Computed values

LDA run on intermetallic AuNiPdSn [P3m1] finished: density of states within about 0.4 eV of the Fermi level = 0.513 states/eV per atom
PBEsol run on Mg₂ZnCdO₄ (magnesium zinc cadmium oxide) [P4̄m2], (2+2) SL finished: density = 4.691 g/cm³, mean distance to the nearest neighbour = 2.004 Å, lattice constant a = 3.319 Å, lattice constant c = 18.66 Å, mean distance from Zn to its 4 nearest neighbours = 1.987 Å, mean distance from Cd to its 4 nearest neighbours = 2.188 Å
PBE+D3(BJ) run on Cd₂AsI, atomically thin sheet, 180°-twisted bilayer, I-on-As stacking (remark: doubtful) finished: ionization energy = 4.07 eV
PW91 run on chalcopyrite AgAlSe2 [I-42d] finished: volume = 25.6 Å³/atom; vs experiment: volume = 23.83 Å³/atom (diffraction)
PBE run on Fe₂MnCoB₄ (iron manganese cobalt boride) [Pm], (2+2) SL finished: formation energy = -0.41 eV/atom
PBE+D3(BJ) run on MoSTe, atomically thin sheet finished: lattice constant a = 3.321 Å, mean distance to the nearest neighbour = 2.517 Å, height between the outermost atoms = 3.388 Å
PBE run on Ti₃Ta₃BSi₂ [P6̄2m], (1+1) SL (remark: doubtful) finished: density of states within about 0.4 eV of the Fermi level = 0.673 states/eV per atom
PBE run on ordered Ge₀.₅Sn₀.₅O₂ [P2₁/m] finished: mean electron effective mass = 0.23 m_e
r2SCAN run on WMoGe₂Si₂ [Cmmm], (1+1) SL finished: volume = 14.2 Å³/atom
LDA run on Zr3Nb3Hg2 [R32], 1 + 1 superlattice finished: formation energy = -0.12 eV/atom
PBEsol run on ordered CdS₀.₅Se₀.₅ [P6₃mc] finished: volume = 26.5 Å³/atom
PBE run on HfZrSnSiO8 [Pmm2], 2 + 2 superlattice (remark: doubtful) finished: hole mass (harmonic mean over directions) = 3.543 m_e
PW91 run on intermetallic W₆ReMo [P2/m], (2+2) SL finished: volume = 16.0 Å³/atom
HSE06+D3(BJ) run on Bi2SSe2, sheet, two layers, parallel, Se over S finished: ionization energy = 5.93 eV
PBEsol run on LiGaSe2 [P-3m1] finished: formation energy = -0.78 eV/atom
PBE+D3(BJ) run on HfZrS2Se2 [P3m1], 2 + 2 superlattice finished: density = 5.922 g/cm³, mean distance to the nearest neighbour = 2.589 Å, lattice constant a = 3.672 Å, lattice constant c = 23.62 Å, mean distance from Hf to its 6 nearest neighbours = 2.604 Å, mean distance from Zr to its 6 nearest neighbours = 2.619 Å
optB88-vdW run on ZrS₂ (zirconium sulfide), atomically thin sheet, two stacked monolayers, same orientation, sulfur above deeper-lying sulfur finished: ionization energy = 6.83 eV
LDA run on PbCl₂ (lead chloride), atomically thin sheet finished: theoretical band gap = 2.88 eV
PBEsol run on Zr₃CN [R3̄] finished: density of states within about 0.4 eV of the Fermi level = 0.603 states/eV per atom
rev-vdW-DF2 run on PbSe, sheet, two layers, parallel, Pb over a hollow finished: binding energy of the two layers = 0.288 J/m²
PBE run on Al₄GaInP₂As₄ [Pmm2], (1+1) SL finished: hole mass (harmonic mean over directions) = 0.216 m_e
PBEsol run on intermetallic ZnPb₄ [Ccce] finished: theoretical band gap = 0.00 eV
SevenNet-0 (machine-learned potential) run on intermetallic Co₂Pt₃PdNi₂ [Pmm2] finished: bulk modulus = 213 GPa
PET-OMAD-S (machine-learned potential) run on InAlGa₂As₂Sb₂ [Pm], (3+3) SL finished: formation energy = -0.20 eV/atom